Simulation summary

Crystal & Symmetry & Case & Functional & Calculated electronic band gap [eV] & measured \\
\hline
La$_{4}$Se$_{3}$O$_{4}$ & Amm2 & - & PBEsol0 & 3.02 & band gap 1.89 eV (diffuse reflectance) \\
TaWNb$_{4}$ & Cmmm & - & HSE & 0.00 & - \\
TiRuPtAl & P4mm & - & HSE & 0.00 & - \\
CdZn2Te3 & Cc & -1.5% biaxial strain in the (001) plane & DD-RSH-CAM & 2.31 & - \\
In3Al2N2P3 & R3m & -1.2% uniaxial strain along [1-100] & N12-SX & 0.00 & - \\
AgVGe & P4/nmm & - & HSE & 0.00 & - \\
Sc$_{2}$MnNbO$_{7}$ & Cm & - & HSE & 3.68 & - \\
WTiSi$_{3}$C$_{5}$ & P3m1 & -0.8% strain applied along the [11$\bar{2}$0] axis & SCAN+rVV10 & 0.00 & - \\
Zr3PdPt2Zn3In3 & Imm2 & at 5 GPa & vdW-DF2 & 0.00 & - \\
Ta$_{2}$WTi & F$\bar{4}$3m & - & HSEsol & 0.00 & - \\
Ge$_{2}$BiGaSe$_{5}$ & Cm & at the lattice parameters of Ge$_{2}$BiSbSe$_{5}$ & evGW0@r2SCAN & 0.78 & - \\
ordered Cd$_{0.75}$Hg$_{0.25}$S$_{0.5}$Se$_{0.5}$ & R3m & - & HSE & 0.98 & - \\
wurtzite CdTe & P63mc & - & r2SCAN0 & 2.56 & CdTe (P63mc): band gap 1.47 eV (film, UV-Vis absorption) \\
SnSi7 & P-4m2 & - & r²SCAN & 0.45 & - \\
ordered Si$_{0.5}$Ge$_{0.25}$Sn$_{0.25}$ & Cm & - & HSE & 0.33 & - \\
SbAlF6 & R-3 & - & EV93 & 5.00 & - \\